* monoclinic Ca₄Zn₂Cd₂AsP₃ (Pm, #6): r²SCAN ΔHf -0.8 eV atom⁻¹
* KCdAs (P4/nmm), (100) surface, 9.0 Å film: HSE06 calculated electronic band gap 0.8 eV
* monoclinic Ti₃GaAl₂ (C2/m, #12), (100) slab, 12.6 Å film: r²SCAN surface energy per unit area 2.3 J m⁻²
* triclinic silver vanadium trioxide (P1, #1), substitutional Hg impurity at the Ag site (site 2 of 4), 1 in 8: HSE06 (remark: doubtful: it includes the strain energy of another functional's geometry) substitution energy E_sub 0.9 eV
* Ba2CaF6 (Immm), (010) surface, 8.9 Å film: HISS calculated electronic band gap 5.2 eV
* tetragonal FeCo₃Ga₂ (P4/mmm, #123): PBEsol near-Fermi-level density of states (DOS, window half-width ≈ 0.4 eV) 0.575 states/eV per atom, DOS spin polarization near EF -13.04 %, maximum atom-resolved spin moment 2.817 μB
* tetragonal digallium pentatelluride (I4/m, #87): r²SCAN lattice parameter a 8.148 Å, c 6.917 Å; vs lab value: a = 7.913, c = 6.848 Å (X-ray diffraction)
* rhombohedral TiMoC₂ (R3̄m, #166), substitutional Nb impurity at the Mo site, 1 in 7: PBEsol near-Fermi-level density of states (DOS, window half-width ≈ 0.4 eV) 0.345 states/eV per atom
* Ru3RhAl4 (P4/mmm), (110) surface, 8.4 Å film: PBEsol near-Fermi-level density of states (DOS, window half-width ≈ 0.2 eV) 0.802 states/eV per atom
* famatinite Cu₃SbS₄: LDA near-Fermi-level density of states (DOS, window half-width ≈ 0.4 eV) 0.264 states/eV per atom
* orthorhombic Sr₂ZnPAs (Cmc2₁, #36): GAM (remark: doubtful) effective mass of electrons 0.33 mₑ
* monoclinic Ca₂Cu₂Sn (C2/c, #15): LDA near-Fermi-level density of states (DOS, window half-width ≈ 0.4 eV) 0.390 states/eV per atom
* orthorhombic Li₃Ag₂Cu (Amm2, #38): PBEsol (remark: doubtful: the cell and its end members may not have kept one structure) formation energy referenced to the Amm2 phases of Ag₅Cu and Li₅Cu -136.7 meV per atom
* Fe3SnC (Pm-3m): PBEsol+DMFT largest local d moment surviving at long times in the paramagnet 0.623 μB, instantaneous d-shell moment (maximum over sites) 1.817 μB
* LaFe2AsN (Cmcm): SCAN (remark: doubtful: it includes the strain energy of another functional's geometry) ΔHf -0.6 eV atom⁻¹
* orthorhombic SrCaAuSi₃ (Fmmm, #69), substitutional Ag impurity at the Au site, 1 in 4: BEEF-vdW near-Fermi-level density of states (DOS, window half-width ≈ 0.4 eV) 0.219 states/eV per atom
* MgCuSnS4 (Imma): r²SCAN lattice parameter a 7.242 Å, lattice parameter b 7.450 Å, c 10.30 Å
* monoclinic ZrSe₂I₂ (C2/m, #12), free-standing 2D crystal, 2 layers: PET-MAD-S 1.6+D3(BJ) (machine-learned potential) cleaving energy 0.3 J m⁻²
* tetragonal In₂Al₂PSb₃ (P4̄m2, #115), neutral P vacancy defect, 32-atom cell, from the pure elements: HSE06 (remark: doubtful: it includes the strain energy of another functional's geometry) energy of formation 2.7 eV
* Mg3Ir2RhSn3 (P-62m), neutral Ir vacancy, 27-atom cell: rev-vdW-DF2 near-Fermi-level density of states (DOS, window half-width ≈ 0.4 eV) 0.438 states/eV per atom
* monoclinic FeCo₄Ge (C2/m, #12), (110) slab, 12.6 Å film: HISS net spin moment 1.8 μB/atom
* rhombohedral HgAsP (R3m, #160): r²SCAN frequency of the lowest Γ-point optical mode (negative values denote imaginary frequencies) 17.58 cm-1
* monoclinic Cu₄SnSiTe₆ (Cm, #8): r²SCAN density 5.902 g/cm^3, avg. NN distance rNN 2.569 Å, lattice parameter a 7.363 Å, lattice parameter b 12.76 Å, c 7.365 Å, conventional unit cell angle β 108.4 degrees
* orthorhombic Mg₅Y₆Bi (Immm, #71), neutral Bi-on-Mg antisite defect (site 1 of 3), 24-atom cell, from the pure elements: HSE06 (remark: doubtful: it includes the strain energy of another functional's geometry) energy of formation -1.5 eV